Simulation summary

compound; space group; case; functional; result; experimental value
NiAs-type MgTe; P63/mmc; -; HSEsol; calculated minimum direct band gap 2.649 eV; MgTe (F-43m): band gap 3.5 eV (quoted in the Experimental column of Table 1)
BaBi2ZrO6; R3; -; HSE06; calculated minimum direct band gap 4.227 eV; -
CdHfN2; P3m1; at the lattice parameters of ZnHfN2; HSE06; "calculated minimum direct band gap 2.966 eV; elastic stiffness constant C11 461.5 GPa; elastic stiffness constant C12 196.3 GPa; elastic stiffness constant C13 218.9 GPa; elastic stiffness constant C33 489.2 GPa; elastic stiffness constant C44 -71.17 GPa"; -
Cd4HgS3Te2; Cm; -; HSE06; calculated minimum direct band gap 1.008 eV; -
2H-ScCuO2; P63/mmc; uniaxial [0001] strain of +1.5%; LDA (VWN); calculated minimum direct band gap 2.320 eV; unstrained ScCuO2 (3-layer polytype, R-3m): optical gap 3.88 eV (powder, UV-vis absorption spectra)
Ag2SiSe3; Cc; -; HSE06; calculated minimum direct band gap 2.191 eV; -
C18H10Cl2O2S2; P-1; under an applied pressure of 1.5 GPa; r²SCAN+D4; calculated minimum direct band gap 1.357 eV; C18H10Cl2O2S2 (P-1) at ambient pressure: optical gap 2.08 eV (295 K, optical spectroscopy)
InSiTe3; P-31m; +3% shear deformation between [11-20] and [1-100]; HSE03; "calculated minimum direct band gap 1.062 eV; median optical transition energy 3.820 eV"; -
β-Al2TiO5; Cmcm; +1% uniaxial strain along [001]; vdW-DF2; calculated minimum direct band gap 3.299 eV; -
Co4P4Se3S; R3; (11-20) in-plane biaxial strain of +3%, no out-of-plane cell relaxation; PBEsol; calculated minimum direct band gap 1.017 eV; -
Mg2C3; Pnnm; -; HLE17; calculated minimum direct band gap 3.103 eV; -
Al6S2OSe6; Imm2; -; GW (G0W0 from r²SCAN); calculated minimum direct band gap 4.519 eV; -
B7NAs6; I-4m2; -; HSE06; calculated minimum direct band gap 1.023 eV; -
Al5Sb3Te3; Pmm2; (001) plane strained biaxially by +1%; DD-RSH-CAM; calculated minimum direct band gap 1.528 eV; -
C6Br4F8N2O6; P-1; -; vdW-DF3-opt2; calculated minimum direct band gap 2.915 eV; -
SrCa4MgS6; C2/m; -; DSH; "calculated minimum direct band gap 4.872 eV; median optical transition energy 8.401 eV"; -
Ge4RuP4; P1; -; r2SCAN; calculated minimum direct band gap 1.480 eV; -
Lu2C2N4O; C2/c; (001) plane strained biaxially by -0.5%; HLE16; calculated minimum direct band gap 4.536 eV; -
Ga2Al2AsSb3; C2; -; HSE06; calculated minimum direct band gap 1.356 eV; -
Si3GeC4; Amm2; -; r2SCAN; calculated minimum direct band gap 2.988 eV; -
Cd3SnSi2O8; C2/m; -; Hartree-Fock; calculated minimum direct band gap 9.031 eV; -
SrCu2O2; I41/amd; -; vdW-DF3-opt1; calculated minimum direct band gap 1.892 eV; optical gap 3.3 eV (tetragonal, direct, approximate)
PoAsBr; P3m1; -; TASK; calculated minimum direct band gap 0.519 eV; -
In3Ga4P6As; R3m; -; HSE06; calculated minimum direct band gap 1.563 eV; -